First-principles data

At the PBEsol level, polar orthorhombic HfO2 (Pca21, orthorhombic) (at 2.5 GPa) shows a cell volume per atom of 10.8 A^3/atom. Experimentally, HfO2 (P21/c) at ambient pressure has a volume of 11.53 Å³/atom (diffraction).
According to PBE+D3(BJ), AsSb3Se3Te3 (R3m, rhombohedral) has a cell volume per atom of 27.5 A^3/atom.
At the HSE06 level, CdPbSeTe (R3m, rhombohedral) shows a computed band gap of 0.51 eV.
According to SevenNet-0 (machine-learned potential), YKF4 (R-3m, rhombohedral) (+4.5% shear strain between [0001] and [1-100]) (remark: without LO-TO splitting) has a highest optical phonon frequency at Γ of 428 cm-1.
At the PET-OMat-S (machine-learned potential) level, VO2 (Pmc21) (+4.5% biaxial strain in the (001) plane, other dimensions held) (remark: not the ground state) shows a ΔE vs. the undeformed cell of 51.03 meV/atom and a mean in-plane stress σ_∥ (positive = tensile) of 14.68 GPa.
According to mBJ, CuK2SbCl6 (Fm-3m, cubic) has a computed smallest direct gap of 1.890 eV.
According to PET-OMat-S+D3(BJ) (machine-learned potential), InNbSr2O6 (Fm-3m, cubic) (at 3 GPa) has a cell volume per atom of 13.7 A^3/atom. In experiments on InNbSr2O6 (P21/c) at ambient pressure, the volume is 13.35 Å³/atom (diffraction).
According to PBE0@PBE, Ta2O5 (Cmmm, orthorhombic) (-0.75% uniaxial strain along [010]) has a computed band gap of 4.61 eV. In the lab, unstrained Ta2O5 (orthorhombic) shows a band gap of 4.1 eV.
At the PBE level, Ni2GeSi (P21) (remark: doubtful: it includes the strain energy of another functional's geometry) shows an enthalpy of formation of -0.24 eV atom⁻¹.
According to r²SCAN+D3(BJ), ordered Mg0.25Zn0.75Te (P3m1, trigonal) has a computed band gap of 1.73 eV. Measurements on Mg0.25Zn0.75Te (alloy, F-43m) find a band gap of 2.4 eV (UV-vis-NIR transmittance).
According to RPBE+SOC, a sheet of Zr3Se4Te2 (remark: doubtful) has a work function φ of 5.10 eV.
According to PBEsol, an isolated sheet of NiFeO4 has a work function φ of 7.25 eV.
At the PBEsol level, LaYAl2O6 (I-42m) (+0.8% biaxial strain in the (001) plane) shows a cell volume per atom of 10.5 A^3/atom.
According to PBEsol, CuAgHf4 (C2/m, monoclinic) (-1% uniaxial strain along [001]) has a density of states within about 0.2 eV of the Fermi energy of 0.482 states/eV per atom, a ΔE vs. the undeformed cell of 0.756 meV/atom and an applied uniaxial stress (σ > 0 for tension) of -1.272 GPa.
According to PBEsol, an isolated sheet of VHfS4 (+1.6% uniaxial strain in its plane, at right angles to a shortest lattice vector, other dimensions held) has a mean nearest-neighbour distance of 2.405 Å, a z_max − z_min of the atomic positions of 2.936 Å, a smallest first-neighbour distance of sulfur of 2.379 Å and a longest S bond length in the first coordination shell of 2.516 Å.
At the PET-MAD-S 1.6 (machine-learned potential) level, GaIn2P3 (P3m1, trigonal) (on the lattice of In2GaAs3) shows an elastic stiffness c44 of 30.90 GPa.